Computed values

With GW (G₀W₀@HSE06), we obtain for Hf substituting for Ti in ZnTiF6 in P-31c (1 in 6) a calculated maximum bandgap in the neighbourhood of the Fermi energy of 9.306 eV and a calculated highest occupied to lowest unoccupied eigenvalue gap of 9.306 eV.
With HSE06+D3(BJ), we obtain for rhombohedral Sb₂Se₂Te in R3m a calculated maximum bandgap in the neighbourhood of the Fermi energy of 0.564 eV and a calculated highest occupied to lowest unoccupied eigenvalue gap of 0.564 eV.
With HSE06, we obtain for an oxygen-for-nitrogen substitution in rhombohedral manganese carbodiimide in R3̄m (substituted fraction x = 1/16) a calculated maximum bandgap in the neighbourhood of the Fermi energy of 3.035 eV and a calculated highest occupied to lowest unoccupied eigenvalue gap of 0.000 eV. When undoped MnCN2 (R-3m) is measured, the band gap is 3.4 eV (powder, 295 K, N K-edge X-ray emission and absorption).
With HISS, we obtain for a cadmium-for-copper substitution in rhombohedral β-CuCNS (dopant: Cd, 6.25%) a calculated maximum bandgap in the neighbourhood of the Fermi energy of 1.844 eV, a calculated highest occupied to lowest unoccupied eigenvalue gap of 1.439 eV, a cell spin magnetic moment of 1 μB and a largest atomic spin magnetic moment of 0.214 μB. In experiments on undoped CuCNS (beta, hexagonal (rhombohedral), R3m), the band gap is 3.6 eV (powder, UV-visible absorption).
Calculations on tetragonal AlGaCu₂Se₄ in I4̄2m with HSE06 yield a calculated maximum bandgap in the neighbourhood of the Fermi energy of 1.369 eV and a calculated highest occupied to lowest unoccupied eigenvalue gap of 1.369 eV. Measurements on CuAl0.5Ga0.5Se2 (alloy) find a band gap of 2.21 eV (single crystal, 10 K, from A exciton series, wavelength-modulated reflectivity).
With HSE06, we obtain for a selenium-for-sulfur substitution in monoclinic SnHgAg₂S₂Te₂ in C2 (substituted fraction x = 1/8) a calculated maximum bandgap in the neighbourhood of the Fermi energy of 0.575 eV and a calculated highest occupied to lowest unoccupied eigenvalue gap of 0.575 eV.
Calculations on a neutral hydrogen interstitial in trigonal lithium hexafluorohafnate in P3̄1m (27 atoms/cell) with WC (remark: doubtful: the cell's symmetry or starting geometry may have kept it from a lower structure) yield a calculated maximum bandgap in the neighbourhood of the Fermi energy of 5.871 eV and a calculated highest occupied to lowest unoccupied eigenvalue gap of 0.742 eV.
Calculations on rutile germanium dioxide with LAK yield a calculated maximum bandgap in the neighbourhood of the Fermi energy of 2.934 eV and a calculated highest occupied to lowest unoccupied eigenvalue gap of 2.934 eV. Experimentally, it has a band gap of 4.6 eV (rutile, single crystal, spectroscopic ellipsometry).
With HSE06, we obtain for a neutral selenium vacancy defect (site 5 of 5) in trigonal Cd₈Se₅Te₃ in P3m1 (48 atoms/cell) a calculated maximum bandgap in the neighbourhood of the Fermi energy of 1.035 eV and a calculated highest occupied to lowest unoccupied eigenvalue gap of 1.035 eV.
With r²SCAN, we obtain for a neutral cesium vacancy defect in monoclinic TaCsP₂O₈ in C2/m (48 atoms/cell) a calculated maximum bandgap in the neighbourhood of the Fermi energy of 3.863 eV and a calculated highest occupied to lowest unoccupied eigenvalue gap of 0.000 eV.
Calculations on a neutral iodine vacancy defect (5-fold site) in vacancy-ordered double perovskite rubidium hexaiodotellurate in P4/mnc (36 atoms/cell) with HSE06 yield a calculated maximum bandgap in the neighbourhood of the Fermi energy of 1.321 eV, a calculated highest occupied to lowest unoccupied eigenvalue gap of 1.321 eV, a cell spin magnetic moment of 1 μB and a largest atomic spin magnetic moment of 0.415 μB. As measured, undoped Rb2TeI6 (P4/mnc) has an optical gap of 1.43 eV (optical).
Calculations on Zn10STe9 in Cm with WC yield a calculated maximum bandgap in the neighbourhood of the Fermi energy of 0.766 eV and a calculated highest occupied to lowest unoccupied eigenvalue gap of 0.766 eV.